When BaFCl [F-43m] (at 4 GPa) is calculated with SevenNet-0+D3(BJ) (machine-learned potential), the lowest optical phonon frequency at Γ (imaginary shown as negative) is 129.8 cm-1.
We ran PBE on α-Zr [P63/mmc, No. 194] (+1.5% isotropic strain within the (10-10) plane) and found that its lowest optical phonon frequency at Γ (imaginary shown as negative) is 71.46 cm-1.
We ran PBE on Mg4HfN4 [P-43m] and found that its lowest optical phonon frequency at Γ (imaginary shown as negative) is 192.6 cm-1.
We ran PET-OMat-S (machine-learned potential) on Pd2Si [P-62m] and found that its lowest optical phonon frequency at Γ (imaginary shown as negative) is 19.89 cm-1.
When CaH2 (calcium hydride) [Fm-3m, No. 225] is calculated with vdW-DF-C09, the lowest optical phonon frequency at Γ (imaginary shown as negative) is 684.0 cm-1.
We ran LDA on fluorite-type PtSn2 and found that its lowest optical phonon frequency at Γ (imaginary shown as negative) is 133.5 cm-1.
When ordered NiP0.5As0.5 [P-6m2, No. 187] is calculated with PBEsol, the lowest optical phonon frequency at Γ (imaginary shown as negative) is 111.3 cm-1.
We ran r2SCAN on Sr3MgNb2O9 (strontium magnesium niobium oxide) [P-3m1, No. 164] and found that its lowest optical phonon frequency at Γ (imaginary shown as negative) is -39.85 cm-1.
We ran SevenNet-0 (machine-learned potential) on ordered LuIn0.5Ga0.5O3 [P-6m2, No. 187] and found that its lowest optical phonon frequency at Γ (imaginary shown as negative) is -40.74 cm-1.
When Pb2HfTiO6 [P4mm] is calculated with PBE, the lowest optical phonon frequency at Γ (imaginary shown as negative) is -62.97 cm-1, the direction-averaged optical dielectric constant is 6.447, the long-wavelength refractive index n∞ averaged over polarisation directions is 2.539 and the optical birefringence (extraordinary minus ordinary) is -0.095.
We ran SevenNet-0 (machine-learned potential) on ordered Na0.5Li0.5TaO3 [Cmmm, No. 65] and found that its lowest optical phonon frequency at Γ (imaginary shown as negative) is -201.6 cm-1.
We ran PET-OMAD-S+D3(BJ) (machine-learned potential) on Se5Te [C2, No. 5] (at p = 3 GPa) and found that its lowest optical phonon frequency at Γ (imaginary shown as negative) is 47.14 cm-1.
When Ga2NP [P-4m2, No. 115] (-1.2% [100] uniaxial strain) is calculated with PET-MAD-S 1.6 (machine-learned potential), the lowest optical phonon frequency at Γ (imaginary shown as negative) is 135.2 cm-1.
We ran PBEsol on LiBiCl6 [R-3] (+2% uniaxial strain along [0001]) and found that its lowest optical phonon frequency at Γ (imaginary shown as negative) is 66.08 cm-1.
When CSi3 [R3m, No. 160] (under uniaxial strain of -3% in the [0001] direction, other dimensions fixed) is calculated with PBEsol, the lowest optical phonon frequency at Γ (imaginary shown as negative) is 124.8 cm-1.
We ran SevenNet-l3i5 (machine-learned potential) on In6AlN7 (indium aluminum nitride) [C2/m, No. 12] and found that its lowest optical phonon frequency at Γ (imaginary shown as negative) is -249.4 cm-1.
When a sheet of YCl3 is calculated with PBEsol, the lowest optical phonon frequency at Γ (imaginary shown as negative) is 50.68 cm-1.
We ran LDA on NaMgP (sodium magnesium phosphide) [P63mc, No. 186] and found that its lowest optical phonon frequency at Γ (imaginary shown as negative) is 63.26 cm-1.
When monoclinic InSe [C2/m, No. 12] (+2.25% isotropic strain within the (010) plane) is calculated with PBE+D3 (remark: doubtful: it relaxed to a cell whose proportions differ from the given one's by over 8%), the lowest optical phonon frequency at Γ (imaginary shown as negative) is 59.00 cm-1.
When Pb2ScVO6 (lead scandium vanadium oxide) [Amm2, No. 38] is calculated with SevenNet-l3i5+D3(BJ) (machine-learned potential), the lowest optical phonon frequency at Γ (imaginary shown as negative) is 41.37 cm-1.
We ran MACE-MPA-0 (machine-learned potential) on TiCo3O6 (titanium cobalt oxide) [R3, No. 146] and found that its lowest optical phonon frequency at Γ (imaginary shown as negative) is 93.80 cm-1.
When Cl2Sr (Fm-3m) is measured, the electronic permittivity is 2.86 (Lorentz-oscillator analysis of infrared reflectivity) and the refractive index is 1.65 (at 589 nm). We ran PBE on fluorite-type Cl2Sr and found that its lowest optical phonon frequency at Γ (imaginary shown as negative) is 126.8 cm-1, its direction-averaged optical dielectric constant is 2.881, its long-wavelength refractive index n∞ averaged over polarisation directions is 1.697 and its optical birefringence (extraordinary minus ordinary) is 0.000.
We ran GFN1-xTB (tight binding) on Ga2Al3P4As [R3m] and found that its lowest optical phonon frequency at Γ (imaginary shown as negative) is 49.52 cm-1.
When NaAg2 intermetallic [Fd-3m, No. 227] is calculated with SevenNet-l3i5 (machine-learned potential), the lowest optical phonon frequency at Γ (imaginary shown as negative) is 48.56 cm-1.
When ClPZr [P3m1, No. 156] (-1.2% isotropic strain within the (0001) plane) is calculated with LDA, the lowest optical phonon frequency at Γ (imaginary shown as negative) is 145.7 cm-1.
When Ta3Mo intermetallic [P4/mmm, No. 123] (-0.75% isotropic strain within the (001) plane) is calculated with PET-OMAD-S (machine-learned potential), the lowest optical phonon frequency at Γ (imaginary shown as negative) is 110.0 cm-1.
When ordered In0.5Al0.5P0.5Sb0.5 [R3m, No. 160] is calculated with PBEsol, the lowest optical phonon frequency at Γ (imaginary shown as negative) is 48.76 cm-1.
When ZrMoCN [P3m1] is calculated with SevenNet-l3i5 (machine-learned potential), the lowest optical phonon frequency at Γ (imaginary shown as negative) is 96.77 cm-1.
We ran LDA on ordered Cd0.5Zn0.5O [P-4m2, No. 115] (+2.4% isotropic strain within the (001) plane) and found that its lowest optical phonon frequency at Γ (imaginary shown as negative) is 101.1 cm-1.
We ran r2SCAN on Pb3ZrHf2O9 (lead zirconium hafnium oxide) [Pmm2, No. 25] and found that its lowest optical phonon frequency at Γ (imaginary shown as negative) is -61.61 cm-1, its direction-averaged optical dielectric constant is 5.513 and its long-wavelength refractive index n∞ averaged over polarisation directions is 2.348.
We ran LDA on L10 PtZn (+2% isotropic strain within the (001) plane) and found that its lowest optical phonon frequency at Γ (imaginary shown as negative) is 170.6 cm-1.
When wurtzite GaSb [P63mc, No. 186] (under uniaxial strain of -1.5% in the [11-20] direction, other dimensions fixed) is calculated with PBEsol, the lowest optical phonon frequency at Γ (imaginary shown as negative) is 35.57 cm-1.